Computed values

## orthorhombic Ni3Mn2CrP3 (Amm2, no. 38)
GGA-PBEsol results
calculated band gap: 0.00 eV

## ordered GeS0.25Se0.25Te0.5, atomically thin sheet
r²SCAN results
hole effective mass m_h* harmonically averaged over directions: 0.353 m_0

## alpha-PbO2-type SnO2, -2% (010) biaxial strain
GGA-PBEsol results
distance from O to its farthest first-shell neighbor: 2.116 angstrom
out-of-plane strain ε_⊥ for the (010) orientation: 2.099 %

## tetragonal ordered ZnMo0.5W0.5O4 (I-4, no. 82)
GGA-PBE results
atomic volume: 14.3 Å^3/atom

## rhombohedral Cr2Te3 (R-3, no. 148)
LDA results
largest atomic spin magnetic moment: 2.532 μB
experimental value: Cr2Te3 (P-31c): ordered moment 2.1 μB (for Cr, neutron diffraction)

## tetragonal CuNiRh (I4mm, no. 107)
AM05 results
magnetization M: 0.33 μB per atom

## cubic Li2O (Fm-3m, no. 225)
GGA-PBE results
CBM effective mass: 0.53 m_0

## cubic CeBaNaPO6 (F-43m, no. 216)
LDA results
remark: doubtful: it includes the strain energy of another functional's geometry
enthalpy of formation: -2.93 eV atom⁻¹

## hexagonal Sn2Ru2CeLa (P-6m2, no. 187)
PET-OMat-S (machine-learned potential) results
stiffness matrix element C11: 79.10 GPa
stiffness matrix element C12: 184.0 GPa
stiffness matrix element C13: 66.07 GPa
stiffness matrix element C33: 59.46 GPa
stiffness matrix element C44: 26.86 GPa

## zinc-blende AlP, +1% (111) biaxial strain
GGA-PBEsol results
energy difference ΔE with respect to the unstrained lattice: 2.288 meV atom⁻¹
mean in-plane stress σ_∥ (positive = tensile): 1.821 GPa

## orthorhombic Al3B5C (Amm2, no. 38)
PET-MAD-S 1.6 (machine-learned potential) results
atomic volume: 8.3 Å^3/atom

## monoclinic VTi2TaO8 (Cm, no. 8)
PET-OMat-S+D3(BJ) (machine-learned potential) results
lowest zone-center optical phonon frequency (negative if imaginary): 95.71 cm-1

## AlAs, constrained to the GaAs lattice
optB88-vdW results
remark: without LO-TO splitting
ω_max(Γ): 341 cm-1
experimental value: unstrained AlAs (zinc blende, F-43m): highest zone-centre phonon 363 cm⁻¹ (Raman)

## orthorhombic ordered Ta0.5Nb0.5O2 (Pmmm, no. 47), -2.4% [010] uniaxial strain
r²SCAN results
remark: doubtful
energy difference ΔE with respect to the unstrained lattice: 10.10 meV atom⁻¹

## trigonal HfLa2Ca (P-3m1, no. 164)
PET-OMAD-S (machine-learned potential) results
enthalpy of formation: 0.20 eV atom⁻¹

## Ba2TiSnO6 (Pmm2), +0.8% uniaxial strain along [001]
GGA-PBE results
atomic volume: 14.1 Å^3/atom